## KAgUSe3 (Cmcm)
r2SCAN+rVV10 results
volume: 27.2 Å³/atom

## Pd₈Ga₂Sn (C2/m)
r²SCAN results
volume: 15.3 Å³/atom

## Ni₂Zn₃In (P6/mmm)
r²SCAN results
volume: 14.2 Å³/atom

## Ca₂AgAl₄Si₃ (P-4m2)
r²SCAN results
volume: 19.7 Å³/atom

## SrIrCuGa (R3m)
r²SCAN results
volume: 21.4 Å³/atom

## CaLaPdSn₂ (C2/m)
r²SCAN results
volume: 26.9 Å³/atom

## Cu2ZnSi (R-3m)
r²SCAN results
volume: 12.4 Å³/atom

## Ba₃CeMn₂O₉ (P-3m1)
r2SCAN+U results
volume: 13.5 Å³/atom

## K2AgF4 (P21/c)
r²SCAN results
volume: 17.3 Å³/atom
measured: K2AgF4 (Cmce): volume = 17.95 Å³/atom (200 K, diffraction)

## Sn₄Se₃S (Pmn2₁)
r2SCAN+rVV10 results
volume: 27.0 Å³/atom

## ScCoC (C2/m)
r²SCAN results
volume: 12.1 Å³/atom

## LiCo₅Se₈ (F-43m)
r²SCAN results
volume: 18.0 Å³/atom

## YNi5As2 (Immm)
r²SCAN results
volume: 13.9 Å³/atom

## YSc₆Hf₂ (P-6m2)
r²SCAN results
volume: 25.2 Å³/atom

## NaAcCl₄ (I4₁/amd)
r2SCAN+rVV10 results
volume: 27.6 Å³/atom

## Ba₂Zn₄SnSi₃ (P-4m2)
r²SCAN results
volume: 21.7 Å³/atom